DFT results

According to GGA-PBEsol, Pd3AgCu2Au2 intermetallic (#160) has a crystallographic density D_x of 13.38 g cm⁻³, an average nearest-neighbor distance of 2.607 Å, a unit-cell parameter a of 4.376 Å, a unit cell dimension c of 21.29 Å and a mean first-shell distance at the Pd site of 2.820 Å.

At the GGA-PBEsol level, brannerite-type zinc metavanadate shows a crystallographic density D_x of 4.476 g cm⁻³, an average nearest-neighbor distance of 1.746 Å, a unit-cell parameter a of 9.248 Å, a cell length b of 3.491 Å, a unit cell dimension c of 6.546 Å and a conventional-cell β of 112.4 deg. In the lab, it shows a = 9.265, b = 3.524, c = 6.589 Å (monoclinic ambient phase, 300 K, powder XRD, on the paper's own axes). In the lab, ZnV2O6 (C2) shows a density of 4350 kg/m³.

According to r²SCAN, Cu3MnSe2S2 (#35) has a crystallographic density D_x of 4.693 g cm⁻³, an average nearest-neighbor distance of 2.261 Å, a unit-cell parameter a of 7.622 Å, a cell length b of 7.919 Å, a unit cell dimension c of 5.483 Å and an average distance from the Mn site to its 10 nearest neighbors of 2.555 Å.

At the r²SCAN level, MgPtNiIn intermetallic (#216) shows a crystallographic density D_x of 10.43 g cm⁻³, an average nearest-neighbor distance of 2.729 Å, a unit-cell parameter a of 6.301 Å and an average distance from the Pt site to its 8 nearest neighbors of 2.729 Å.

According to r²SCAN, TiCo5 intermetallic (#216) (remark: doubtful) has a crystallographic density D_x of 8.030 g cm⁻³, an average nearest-neighbor distance of 2.452 Å, a unit-cell parameter a of 6.568 Å and an average distance from the Ti site to its 16 nearest neighbors of 2.754 Å.

According to r²SCAN, mercury cadmium sulfide (Hg3Cd2S5) (#166) has a crystallographic density D_x of 7.846 g cm⁻³, an average nearest-neighbor distance of 2.742 Å, a unit-cell parameter a of 3.894 Å, a unit cell dimension c of 47.72 Å and an average distance from the S site to its 6 nearest neighbors of 2.754 Å.

At the HSE level, sodium barium phosphide (NaBaP) (#216) shows a crystallographic density D_x of 3.253 g cm⁻³, an average nearest-neighbor distance of 3.165 Å, a unit-cell parameter a of 7.310 Å and an average distance from the Na site to its 4 nearest neighbors of 3.165 Å.

According to r²SCAN, Re2Co3Zn intermetallic (#164) has a crystallographic density D_x of 13.59 g cm⁻³, an average nearest-neighbor distance of 2.513 Å, a unit-cell parameter a of 4.142 Å, a unit cell dimension c of 10.11 Å and a mean first-shell distance at the Re site of 2.675 Å.